{"formula": "Ca3AlN", "sg": "#221", "case": "cell parameters taken from Ca3GaN", "xc": "r2SCAN meta-GGA", "electronic density of states near the Fermi level (within about 0.2 eV) [states/eV per atom]": 0.636, "unscreened plasma energy averaged over polarisation directions [eV]": 3.778, "orientationally averaged ρλ figure of merit [10⁻¹⁶ Ω m²]": 16.06}
{"formula": "HfZrHg2", "sg": "#99", "xc": "TASK", "electronic density of states near the Fermi level (within about 0.2 eV) [states/eV per atom]": 0.838, "mean magnitude of the group velocity on the Fermi surface [10⁵ m/s]": 3.969}
{"formula": "Y2RuNiZn", "sg": "Imm2", "case": "+2% biaxial strain in the (001) plane", "xc": "r2SCAN+rVV10", "electronic density of states near the Fermi level (within about 0.2 eV) [states/eV per atom]": 0.673, "total energy per atom referenced to zero strain [meV/atom]": 7.093, "⟨σ_∥⟩ (tension positive) [GPa]": 2.817}
{"formula": "W8Hg", "sg": "#139", "case": "cell parameters taken from Ta8Hg", "xc": "HSE06 hybrid DFT", "electronic density of states near the Fermi level (within about 0.2 eV) [states/eV per atom]": 0.638}
{"formula": "FeB", "sg": "Cmcm", "xc": "r2SCAN+rVV10", "electronic density of states near the Fermi level (within about 0.2 eV) [states/eV per atom]": 0.468, "mean magnitude of the group velocity on the Fermi surface [10⁵ m/s]": 3.902, "degree of spin polarisation around E_F [%]": -48.64, "largest on-site spin moment [Bohr magnetons]": 2.036, "observed": "FeB (Pnma): ordered moment = 1.1 μB (for Fe, 4 K, magnetisation)"}
{"formula": "Cu2InSb2", "sg": "#164", "xc": "HSE06 hybrid DFT", "electronic density of states near the Fermi level (within about 0.2 eV) [states/eV per atom]": 0.316}
{"formula": "MoP", "sg": "P-6m2", "xc": "DFT-LDA", "electronic density of states near the Fermi level (within about 0.2 eV) [states/eV per atom]": 0.381, "mean magnitude of the group velocity on the Fermi surface [10⁵ m/s]": 6.348, "unscreened plasma energy averaged over polarisation directions [eV]": 5.594, "free-carrier plasma energy in the ab plane [eV]": 5.297, "free-carrier plasma energy in the c direction [eV]": 6.147, "orientationally averaged ρλ figure of merit [10⁻¹⁶ Ω m²]": 11.03}
{"formula": "SrCuGe", "sg": "#194", "case": "+1.6% (11-20) biaxial strain", "xc": "r2SCAN+D3(BJ)-ATM", "electronic density of states near the Fermi level (within about 0.2 eV) [states/eV per atom]": 0.672, "total energy per atom referenced to zero strain [meV/atom]": 3.615, "⟨σ_∥⟩ (tension positive) [GPa]": 1.532}